Calculated properties

Fe<sub>2</sub>BaSe<sub>3</sub> (Pnma, No. 62) was studied in r2SCANh, where its computed min. direct gap equals 1.91 eV. When it is measured, the band gap is 0.25 eV (single crystal, 300 K, optical conductivity onset from reflectivity).

Fe<sub>2</sub>MgO<sub>4</sub> (Imma, No. 74) was studied in DFT (r2SCAN), where its unit-cell edge length a equals 5.894 Å, its lattice parameter b equals 5.929 Å and its cell length c equals 8.342 Å.

Within B3LYP, filled skutterudite Fe<sub>4</sub>PrP<sub>12</sub> (remark: 4f moments left out) is found to have a spin magnetic moment of Fe of 0.11 μ_B.

La2O2(SO4) (C2/c) was studied in r2SCAN+D3, where its computed min. direct gap equals 5.51 eV. In the lab, it shows a band gap of 5.3 eV (monoclinic).